Calculated properties

Experiment gives SrCrO4 (P21/c) a volume of 14.26 Å³/atom (diffraction).
Q: What does PBEsol give for SrCrO4 (P21/c)?
A: The average volume per atom is 14.1 Å^3/atom.